Computed values

At the DFT (PBEsol) level, tetragonal SrSnO3 (space group I4/mcm) (+1.5% uniaxial strain along [001]) (remark: doubtful) shows a hole mass (harmonic mean over directions) of 2.140 m_e.
At the AM05 level, Ga2TeS (space group P4/mmm) shows a volume of 21 Å³/atom.
At the DFT (PBE) level, Nb3TaN4 (space group R-3m) (at 8 GPa) shows a change in volume of -2.409 %.
At the MACE-MPA-0 (machine-learned potential) level, InAgPt6 (space group P4/mmm) (+1% biaxial strain in the (110) plane) shows an energy relative to the unstrained cell of 2.536 meV/atom and a mean in-plane stress, positive in tension of 2.505 GPa.
According to HSEsol, Y6ScInN8 (space group C2/m) has a calculated smallest direct gap of 1.582 eV.
According to r2SCAN meta-GGA, AlInO3 (space group R3c) (remark: doubtful: it includes the strain energy of another functional's geometry) has a formation energy of -2.6 eV/atom.
At the DFT (PBE) level, HTaO3 (space group R3c) shows an electron effective mass of 0.55 m_e.
According to PW91, GeSi9 (space group I-4m2) has a volume of 21 Å³/atom.
At the DFT-LDA level, Al4NAsSb2 (space group R3m) shows a density of states within about 0.2 eV of the Fermi level of 0.202 states/eV per atom.
According to DFT-LDA, Al2Cu3Ag3 (space group R-3m) has a density of states within about 0.2 eV of the Fermi level of 0.268 states/eV per atom.
According to r2SCAN meta-GGA, β′-RuNb has a volume of 16 Å³/atom. In experiments on it, the volume is 15.88 Å³/atom (diffraction).
At the DFT (PBEsol) level, Li2Co3Ni3C2 (space group P-4m2) (on the lattice of Mg2Co3Ni3C2) shows a density of states within about 0.2 eV of the Fermi level of 0.786 states/eV per atom, a spin polarisation near the Fermi level of -58.13 % and a largest spin moment on one atom of 0.482 μB.
According to PET-OMAD-S (machine-learned potential), zincblende aluminum phosphide has a volume of 20 Å³/atom.
According to MACE-MPA-0 (machine-learned potential), norsethite MgBaC2O6 (space group R-3m) (started as R-3m) has a formation energy of -2.3 eV/atom. When it is measured, the formation enthalpy is -2351 kJ/mol (powder, 298.15 K, temperature dependence of the solubility product).
At the r2SCAN meta-GGA level, MoC (molybdenum monocarbide) (space group P6_3/mmc) shows a volume of 12 Å³/atom.
At the optB88-vdW level, ScInAsCl (space group R3m) shows an electron effective mass of 1.24 m_e.
According to AM05, HfZrO4 (HZO) (space group R-3m) (at 6 GPa) has a hole mass (harmonic mean over directions) of 0.703 m_e.
At the rSCAN level, antifluorite Li2Te (space group Fm-3m) (+0.75% uniaxial strain along [001]) shows a lowest optical phonon at the zone centre (negative if imaginary) of 245.7 cm⁻¹.
According to HSE06@PBE, HgPb2I6 (space group P3m1) has a calculated smallest direct gap of 2.210 eV.
According to PET-MAD-S 1.6+D3(BJ) (machine-learned potential), SnHfS2Se2 (space group P3m1) (-3% biaxial strain in the (0001) plane) has a volume of 23 Å³/atom.
According to DFT-LDA, Mo5W3N8 (space group Pmm2) (Pmm2 order with 56% unlike pairs) has a lowest optical phonon at the zone centre (negative if imaginary) of 86.82 cm⁻¹.
According to r2SCAN meta-GGA, PbAl2SrO6 (space group P4/mmm) has a volume of 11 Å³/atom.
At the DFT (PBEsol) level, GaZnPtCa (space group R3m) shows a density of 7.540 g/cm³, a mean distance to the nearest neighbour of 2.644 Å, a lattice constant a of 4.343 Å, a lattice constant c of 14.98 Å and a mean distance from the Ca site to its 11 nearest neighbours of 3.171 Å.
According to PET-MAD-S 1.6 (machine-learned potential), Ag5CuGe2 (space group Pm) (remark: without LO-TO splitting) has a highest zone-center phonon of 171 cm-1.